Calculations on Fe2PtNi [C2/m] with RPBE yield a net spin moment of 1.6 μB/atom.

With GGA-PBEsol, we obtain for CrZr2HfF12 [R-3m, rhombohedral] (at the lattice parameters of HfZr2MoF12) a net spin moment of 0.2 μB/atom.

With GGA-PBEsol, we obtain for Sn2Pd2Eu [P4/nmm, tetragonal] (+1.5% (100) biaxial strain) a net spin moment of 1.4 μB/atom.

When unstrained AlCoMn2 (F-43m) is measured, the saturation moment per atom is 0.5 μB (polycrystal, 5 K, SQUID magnetometry). With GGA-PBEsol, we obtain for inverse Heusler AlCoMn2 (+2.4% (001) biaxial strain) (remark: doubtful) a net spin moment of 0.5 μB/atom.